Calculated properties

PBE0@PBE run on ZnSnO2 (P4mm) finished: calculated minimum direct energy gap = 3.274 eV
r2SCAN run on 24R-carborundum (R3m), pressurized to 16 GPa finished: me* = 0.46 m0 [measured: SiC (α, wurtzite, P63mc) at ambient pressure: electron mass 0.6 m_e]
PBEsol run on SnInCu (I4mm) finished: a-axis length = 3.145 Å, c-axis length = 12.18 Å, ρ_calc = 8.190 g/cc, average distance from each atom to its closest neighbor = 2.820 Å
PBEsol run on TaVCN (P31m) finished: ΔHf = -0.75 eV per atom
PBE run on PdRu (P4/mmm) finished: density of electronic states g(E) within roughly 0.2 eV on either side of the Fermi level = 1.564 states/eV per atom, mean Fermi velocity ⟨vF⟩ = 3.901 10⁵ m/s
PBE run on Sr3Al3Si2TaO14 (P321) (remark: doubtful) finished: reciprocal of the direction-averaged inverse hole effective mass = 2.815 m0
PBEsol run on Al3InC3 (P-6m2), +1.5% uniaxial deformation along [1-100], cell otherwise fixed finished: density of electronic states g(E) within roughly 0.2 eV on either side of the Fermi level = 0.258 states/eV per atom, E_strain = 1.955 meV atom⁻¹, uniaxial stress σ (positive in tension) = 3.193 GPa
r2SCAN run on AuCs2AsI6 (P4/mmm) finished: ΔHf = -0.93 eV per atom
PET-OMat-S (machine-learned potential) run on Ta3S4 (C2/m), uniaxial [100] strain of +2% finished: E_strain = 2.874 meV atom⁻¹, uniaxial stress σ (positive in tension) = 2.618 GPa
PET-OMAD-S (machine-learned potential) run on BST 50/50 (Fm-3m), (001)-plane biaxial strain: -1.5% finished: E_strain = 6.198 meV atom⁻¹, mean in-plane stress σ∥ (positive = tensile) = -5.604 GPa
PBE+D3(BJ) run on NbW3S8 (P-6m2) finished: ΔHf = -1.01 eV per atom
LDA run on Cd8S5Se3 (Pm), uniaxial [001] strain of +1% finished: V/N = 25.3 Å³/atom
PET-OMat-S (machine-learned potential) run on rutile molybdenum(IV) oxide (P42/mnm) finished: V/N = 12.0 Å³/atom [measured: volume 11.02 Å³/atom (diffraction)]
MACE-MPA-0 (machine-learned potential) run on SnGeS2 (R-3m) finished: compression modulus = 65 GPa
r2SCAN run on CaTiMoO6 (P312), -2% uniaxial strain along [0001] finished: E_strain = 1.836 meV atom⁻¹, uniaxial stress σ (positive in tension) = -1.996 GPa
PET-MAD-S 1.6 (machine-learned potential) run on TaSiGe2 (R3m) finished: ΔHf = 0.61 eV per atom
CHGNet 0.3.0 (machine-learned potential) run on rutile SnO2 (P42/mnm) finished: compression modulus = 148 GPa [measured: bulk modulus 205 GPa]
LDA run on TaRb3O8 (I-42m), +2.4% uniaxial deformation along [100], cell otherwise fixed finished: calculated Eg = 3.35 eV
r2SCAN run on HfZrSi2O8 (C222) (remark: doubtful) finished: me* = 1.26 m0
EAM (force field) run on Al3Cu3Ag2 (C2/m) finished: lowest q = 0 optical phonon frequency ν_opt (minus sign if imaginary) = -44.58 cm-1
HSEsol run on SnIn6ZnN8 (P3m1) finished: calculated minimum direct energy gap = 0.401 eV
HSE03 run on Cr4S3OBr4, freestanding sheet, +2% equibiaxial in-plane strain (remark: doubtful: the step to a band edge, which was taken from another method's bands, may not hold here) finished: calculated Eg = 1.67 eV
LDA run on Si2CGe (R3m) finished: V/N = 14.7 Å³/atom
SevenNet-0+D3(BJ) (machine-learned potential) run on Al2InGaO6 (P-6m2) finished: lowest q = 0 optical phonon frequency ν_opt (minus sign if imaginary) = -223.2 cm-1
PBE run on Fe15Mn8Ho6 (Fm-3m) finished: ΔHf = 0.03 eV per atom
PBEsol run on SnWO5 (Pm) finished: V/N = 13.6 Å³/atom
LDA run on CoVSi (F-43m) finished: calculated Eg = 0.51 eV
PBE run on Hg3SeTe2 (P3m1) (remark: doubtful) finished: GH = 12.02 GPa, VRH Young's modulus = 32.47 GPa, C11 = 55.35 GPa, C12 = 29.46 GPa, C13 = 23.31 GPa, C33 = 62.85 GPa
PBEsol run on ZnCdSe2 (P3m1) finished: lowest q = 0 optical phonon frequency ν_opt (minus sign if imaginary) = 38.92 cm-1
LDA run on SnPb (R-3m), (10-10)-plane biaxial strain: -3% finished: V/N = 27.0 Å³/atom
PBEsol run on NiFeW4B4 (C2/m), (100)-plane biaxial strain: +1.5% finished: V/N = 10.4 Å³/atom
PBE run on Be2LiSiGe (P4/nmm), (001)-plane biaxial strain: -1.5% finished: a-axis length = 3.698 Å, c-axis length = 10.18 Å, ρ_calc = 2.999 g/cc, average distance from each atom to its closest neighbor = 2.368 Å, shortest bond length from Be to its first coordination sphere = 2.197 Å, largest Be–ligand distance in the first coordination shell = 2.382 Å